Calculated properties

* WSI4 (I4): r2SCAN+D4 calculated band gap 0.73 eV
* KAcSiTe4 (P21): HSE06 hybrid DFT calculated band gap 1.99 eV
* SrSnS3 (Pnma): HSE06 hybrid DFT calculated band gap 1.60 eV
* rhombohedral KTaB2O6 (R-3): HSE06 hybrid DFT calculated band gap 5.17 eV
* trigonal CdBaSbH (P3m1), start: r²SCAN: GW (G₀W₀@r2SCAN) calculated band gap 1.76 eV
* rhombohedral Cr2PbRb2O8 (R-3m): DD-r2SCANH with spin-orbit coupling calculated band gap 4.56 eV
* cubic KBrCl2 (Pa-3): DD-RSH-CAM with spin-orbit coupling calculated band gap 5.63 eV
* trigonal WB2Se3S (P3m1): HSE06 hybrid DFT calculated band gap 2.08 eV
* tetragonal CuSrSeF (P4/nmm): HSE06 hybrid DFT calculated band gap 2.49 eV [experimental value: CuSrSeF (P4/nmm): band gap 2.8 eV (film, UV-vis-NIR optical transmission)]
* elpasolite LaNaCs2Cl6: r2SCAN+rVV10 calculated band gap 5.40 eV
* orthorhombic Hf2ScP (Pnma): r2SCAN meta-GGA calculated band gap 0.00 eV
* matlockite-type LaOCl: r2SCAN+rVV10 calculated band gap 4.47 eV